Calculated properties

MgPd6Au (#123), +4.5% biaxial strain parallel to (110) by PET-OMAD-S (machine-learned potential) -> volume 15.9 Å³ per atom
cubic Ag2O (#224), -1.6% biaxial strain parallel to (001) by DFT-LDA -> lowest optical phonon at the zone centre (negative if imaginary) 29.88 cm⁻¹
Li4CoCuIn2 (#160) by GGA-PBEsol -> volume 14.7 Å³ per atom
ordered Sc0.25Al0.75N (#156), P = 16 GPa by TPSS -> hole mass (harmonic mean over directions) 1.252 m_e
kyanite (Al2SiO5) (#2) by rigid-ion Morse (force field) -> volume 9.1 Å³ per atom [measured: volume = 9.19 Å³/atom (diffraction)]
W2MoO9 (Cmmm) by revPBE -> calculated smallest direct gap 0.988 eV
delta2-MoN, +1.5% biaxial strain parallel to (0001) by r2SCAN meta-GGA -> density of states within about 0.2 eV of the Fermi level 0.472 states/eV per atom, mean Fermi velocity 6.942 10⁵ m/s
LiCuClBr (#156) by GGA-PBEsol -> formation energy -1.03 eV per atom
ordered AlP0.5Sb0.5 (#160), -1% biaxial strain parallel to (0001) by GW (G0W0 from PBE) -> calculated band gap 1.13 eV
Mg2Zn4S5Se (#156) by GGA-PBE -> density 3.500 g/cm³, mean distance to the nearest neighbour 2.395 Å, lattice constant a 3.937 Å, lattice constant c 19.42 Å, mean distance from the Zn site to its 4 nearest neighbours 2.394 Å
α-AgSbS2 (C2/c) by GGA-PBE -> lattice constant a 12.92 Å, lattice constant b 4.662 Å, lattice constant c 13.26 Å, density 4.942 g/cm³, mean distance to the nearest neighbour 2.474 Å, β of the conventional cell 98.68 ° [measured: a = 12.859, c = 13.227 Å (295 K, powder XRD, on the paper's own axes), density = 5.26 g/cm³ (miargyrite)]
Cr6GaAl (Pm-3) by GGA-PBEsol -> formation energy -0.08 eV per atom